Simulation summary

We ran WC on a sheet of GeBiSbTe4 (remark: doubtful) and found that its electron affinity is 4.99 eV. When trigonal SnPtS4 in P-3m1 is calculated with DFT (LDA), the electron effective mass is 0.39 electron masses. When LuLaSn6 in P4/mmm is calculated with DFT (PBE), the density is 7.938 g/cm³, the mean distance to the nearest neighbour is 3.312 Å, the lattice constant a is 4.773 Å, the lattice constant c is 9.421 Å and the mean distance from the La site to its 12 nearest neighbours is 3.402 Å. We ran DFT (LDA) on zincblende magnesium selenide and found that its shear modulus (Hill average) is 15.57 GPa, its Young's modulus (Hill average) is 42.40 GPa, its elastic constant C11 is 62.54 GPa, its elastic constant C12 is 45.43 GPa and its elastic constant C44 is 23.22 GPa. We ran DFT (PBE) on orthorhombic strontium magnesium tetrafluoride in Cmc21 ((001)-plane biaxial strain: -2%) and found that its energy relative to the unstrained cell is 4.329 meV/atom and its mean in-plane stress, positive in tension is -2.279 GPa. When hexagonal Ni2In in P63/mmc is calculated with PET-OMAD-S (machine-learned potential), the volume is 13.5 Å³ per atom. In experiments on it, the volume is 12.97 Å³/atom (diffraction). When trigonal CdZn5O6 in P3m1 is calculated with SevenNet-0 (machine-learned potential), the formation energy is -1.37 eV per atom. We ran SCAN on monoclinic Sn4Ge2Se3Te3 in P2/m (under an applied pressure of 2 GPa) and found that its theoretical band gap is 0.00 eV. When TaNbS2F4 in P4/mmm (-1% uniaxial strain along [100]) is calculated with CHGNet 0.3.0 (machine-learned potential), the volume is 20.3 Å³ per atom. We ran PBE0@PBE on BeCdSeTe in P3m1 and found that its theoretical band gap is 2.81 eV. We ran DFT (PBE) on GeSi3O8 in P2/m (-2.4% uniaxial strain along [100], other dimensions held) and found that its theoretical band gap is 3.99 eV. We ran PBE+U on hexagonal Mg6Eu2YNi9 in P6/mmm and found that its largest spin moment on one atom is 6.730 μB. When trigonal Ga2PAs in P3m1 (-3% biaxial strain parallel to (10-10), zero out-of-plane strain) is calculated with GFN1-xTB (tight binding) (remark: without LO-TO splitting), the highest zone-center phonon is 341 cm⁻¹. When Ti4Al2CN in P-3m1 is calculated with DFT (PBEsol), the lattice constant a is 3.005 Å, the lattice constant c is 13.56 Å, the density is 4.250 g/cm³ and the mean distance to the nearest neighbour is 2.264 Å. Experiment gives Ti2AlC0.5N0.5 (alloy, hexagonal, P63/mmc) a density of 4.2 g/cm³ (polycrystal, experimental density). We ran r2SCAN+D3(BJ) on monoclinic ScInO3 in Cm (remark: doubtful: it includes the strain energy of another functional's geometry) and found that its formation energy is -2.80 eV per atom. When AlSb in F-43m is calculated with GW (G0W0@PBE), the theoretical smallest direct gap is 2.217 eV. Experiment gives it a smallest direct gap of 2.3 eV (zincblende, 0 K, at zone centre). We ran DFT (PBE) on tetragonal KMgAs in P4/nmm and found that its volume is 27.4 Å³ per atom. When monoclinic Co3NiSi4 in P21 ((100)-plane biaxial strain: +3%) is calculated with DFT (PBE), the energy relative to the unstrained cell is 20.23 meV/atom and the mean in-plane stress, positive in tension is 9.474 GPa. We ran DFT (PBEsol) on tetragonal BaNi2As2 (+3% uniaxial deformation along [001]) and found that its volume is 19.4 Å³ per atom. When AlMoN2 in P-3m1 is calculated with DFT (PBEsol), the volume is 9.1 Å³ per atom. We ran WC on tetragonal CsLaSn2S6 in P4/mmm and found that its density of states within about 0.2 eV of the Fermi level is 0.191 states/eV per atom. When a nanosheet of Bi2SeTe2 is calculated with DFT (PBE), the mean distance to the nearest neighbour is 3.041 Å, the height between the outermost atoms is 7.424 Å, the lattice constant a is 4.345 Å and the mean distance from the Bi site to its 6 nearest neighbours is 3.128 Å. We ran AM05 on rhombohedral CaBi2SnO6 in R-3 ((0001)-plane biaxial strain: -1.5%) and found that its energy relative to the unstrained cell is 4.960 meV/atom and its mean in-plane stress, positive in tension is -3.358 GPa. We ran DFT (PBEsol) on orthorhombic titanium monosilicide in Cmmm ((001)-plane biaxial strain: -3%) and found that its longest distance from Ti to its first shell of neighbours is 2.785 Å and its strain normal to the (001) plane is 2.574 %. When FeB-type YPt in Pnma is calculated with DFT (PBE), the density of states within about 0.2 eV of the Fermi level is 0.567 states/eV per atom. We ran PET-OMAD-S (machine-learned potential) on Sn4Ge7Si in P3m1 (+1.6% biaxial strain in the (0001) plane, other dimensions held) and found that its energy relative to the unstrained cell is 4.984 meV/atom and its mean in-plane stress, positive in tension is 1.839 GPa. We ran DFT (PBE) on rhombohedral Mg2Zn3O5 in R3m and found that its lattice constant a is 3.269 Å, its lattice constant c is 39.93 Å, its density is 4.378 g/cm³ and its mean distance to the nearest neighbour is 1.997 Å. We ran PBE0@PBE on a sheet of SnPtS3Se (+3% uniaxial strain along a shortest lattice vector) and found that its theoretical smallest direct gap is 3.121 eV. When monoclinic KSrFe4As4 in C2/m (+0.5% uniaxial deformation along [001]) is calculated with DFT (PBEsol), the lattice constant b is 3.845 Å, the lattice constant c is 7.708 Å, the density is 5.964 g/cm³, the mean distance to the nearest neighbour is 2.485 Å, the shortest distance from K to its first shell of neighbours is 3.262 Å and the longest distance from K to its first shell of neighbours is 3.854 Å. When β-NaFeO2-type magnesium silicon nitride is calculated with DFT (LDA), the longest distance from N to its first shell of neighbours is 1.753 Å. We ran MS2 on zinc-blende SiGe in F-43m and found that its formation energy is 0.05 eV per atom. When tetragonal copper(II) sulphide in P42/mmc (-0.5% uniaxial deformation along [110]) is calculated with DFT (PBE), the density of states within about 0.2 eV of the Fermi level is 0.398 states/eV per atom, the mean Fermi velocity is 6.139 10⁵ m/s, the energy relative to the unstrained cell is 0.017 meV/atom and the uniaxial stress, positive in tension is -0.045 GPa.